Pt$_{2}$AlGaGe$_{2}$ (P-4m2) by AM05 => atomic volume 17.4 Å³/atom
NbF4 (I4/mmm) by r2SCAN+D3(BJ) => atomic volume 13.1 Å³/atom
Ti$_{4}$Ni$_{4}$In$_{2}$BiSb (I-4), -0.5% (001) biaxial strain by HSEsol => atomic volume 16.7 Å³/atom
D022 NbPd3 (I4/mmm), -0.5% biaxial strain in the (110) plane by HSE06 => atomic volume 15.0 Å³/atom; vs measured: unstrained NbPd3 (I4/mmm): volume = 15.01 Å³/atom (diffraction)
In$_{4}$SSe (C2/m), +1% (001) biaxial strain by r2SCAN => atomic volume 26.7 Å³/atom
AlLa$_{3}$Y$_{2}$ (P4/mmm) by SevenNet-0 (machine-learned potential) => atomic volume 32.6 Å³/atom
K$_{2}$NiBr$_{5}$ (I4mm) by HSE06 => atomic volume 33.5 Å³/atom
VBiO$_{5}$ (C2/c), -0.75% (001) biaxial strain by PET-OMat-S+D3(BJ) (machine-learned potential) => atomic volume 15.7 Å³/atom
CdMg$_{3}$S$_{4}$ (Pmm2) by PBEsol => atomic volume 23.1 Å³/atom
SiC (carborundum) (I2$_{1}$2$_{1}$2$_{1}$), external pressure of 15 GPa by r2SCAN => atomic volume 10.2 Å³/atom; vs measured: SiC (51-layer polytype, R3m) at ambient pressure: volume = 10.34 Å³/atom (diffraction)
anatase HfO2 (I41/amd), +1% uniaxial strain along [001] by BEEF-vdW => atomic volume 14.3 Å³/atom; vs measured: unstrained HfO2 (P21/c): volume = 11.53 Å³/atom (diffraction)
InGa$_{3}$AlAs$_{2}$Sb$_{3}$ (Cm), external pressure of 3 GPa by HSE06 => atomic volume 26.2 Å³/atom
TiPtZn (P4mm) by r2SCAN+rVV10 => atomic volume 14.7 Å³/atom
CoNiSn$_{4}$ (P4/mmm) by HISS => atomic volume 18.9 Å³/atom
CoNiCuSn$_{2}$ (P3m1) by HSE06 => atomic volume 15.5 Å³/atom
YPdP (P6$_{3}$/mmc), +3% (0001) biaxial strain by r2SCAN+rVV10 => atomic volume 19.2 Å³/atom
PdNi2In (P4/mmm) by PBEsol => atomic volume 13.6 Å³/atom
CaSrICl$_{3}$ (R3m) by revTPSS (remark: doubtful: it relaxed to a cell whose proportions differ from the given one's by over 8%) => atomic volume 33.7 Å³/atom
InMoO$_{4}$F (C2/m), -3% [001] uniaxial strain by PBEsol => atomic volume 17.2 Å³/atom
NbW3CN3 (P-6m2) by PET-OMAD-S (machine-learned potential) => atomic volume 10.3 Å³/atom
BiN$_{2}$F$_{5}$ (Immm) by r2SCAN+D3(BJ) => atomic volume 17.6 Å³/atom
Ta$_{2}$RhPd (P4/mmm) by SOGGA11 => atomic volume 16.2 Å³/atom
ZnO (zinc monoxide) by LDA => atomic volume 11.5 Å³/atom; vs measured: volume = 11.90 Å³/atom (298 K, diffraction)
MoZnB$_{4}$ (Immm) by r2SCAN => atomic volume 8.8 Å³/atom